r2SCAN run on rhombohedral Li2(BH4)(NH2) (R-3) finished: volume = 8.8 Å³/atom [experiment: volume 9.33 Å³/atom (298 K, diffraction)]
r2SCAN run on monoclinic Zr4Zn2S (C2/m) finished: volume = 19.4 Å³/atom
r2SCAN+rVV10 run on tetragonal K2PaBr2Cl4 (I4/mmm) finished: volume = 31.7 Å³/atom
r2SCAN+rVV10 run on LiNb2Cl6 (C2/m) finished: volume = 20.9 Å³/atom
r2SCAN+rVV10 run on monoclinic Tl3Bi2UTe6 (C2/m) finished: volume = 35.3 Å³/atom
r2SCAN run on hexagonal La2Ni2GeSi (P-6m2) finished: volume = 20.9 Å³/atom
r2SCAN+U run on MnFe(BO3)2 (P-1) finished: volume = 9.0 Å³/atom
r2SCAN run on triclinic Pm3AgO6 (P-1) finished: volume = 14.7 Å³/atom
r2SCAN run on hexagonal Zr4GaC2P (P-6m2) finished: volume = 16.4 Å³/atom
r2SCAN run on hexagonal V4SnC2Sb (P-6m2) finished: volume = 13.6 Å³/atom
r2SCAN run on Sr2PdIn2Sn4 (I4/mmm) finished: volume = 27.3 Å³/atom
r2SCAN run on K2SrPa2O7 (I4/mmm) finished: volume = 17.8 Å³/atom
r2SCAN run on RbNa2Au3P2 (R-3m) finished: volume = 23.9 Å³/atom
r2SCAN+rVV10 run on monoclinic Sr2VS4 (P21/m) finished: volume = 24.6 Å³/atom
r2SCAN run on monoclinic Ca2YbSbO6 (Pc) finished: volume = 12.9 Å³/atom
r2SCAN run on tetragonal Mg4Pd5Zn (P4/mmm) finished: volume = 15.3 Å³/atom
r2SCAN run on Ca2LaAu3 (P4/mmm) finished: volume = 24.7 Å³/atom
r2SCAN run on MnCoPtAl (F-43m) finished: volume = 13.2 Å³/atom
r2SCAN run on Ba6MgAl (I4/mmm) finished: volume = 52.9 Å³/atom
r2SCAN run on tetragonal Y2FeAl8 (P4/mmm) finished: volume = 18.1 Å³/atom
r2SCAN run on monoclinic Ca3Rh2Zn4 (C2/m) finished: volume = 20.3 Å³/atom
r2SCAN run on Ba2ZrGeO6 (Fm-3m) finished: volume = 13.2 Å³/atom
r2SCAN+rVV10 run on AlSn4Se6 (P1) finished: volume = 30.6 Å³/atom
r2SCAN+rVV10 run on monoclinic C4H8N12O6 (P21/c) finished: volume = 9.3 Å³/atom [experiment: volume 10.07 Å³/atom (293 K, diffraction)]